When tetragonal La₂MoO₆ (space group I4₁/acd, No. 142) is calculated with r2SCANh, the calculated smallest direct gap is 4.03 eV, the calculated energy gap including spin-orbit interaction is 3.90 eV, the theoretical density is 5.80 g/cm³ and the energy relative to competing phases is -58 meV/atom. Experiment gives it an optical gap of 3.65 eV (at an unstated temperature, by reflection spectroscopy, on a powder).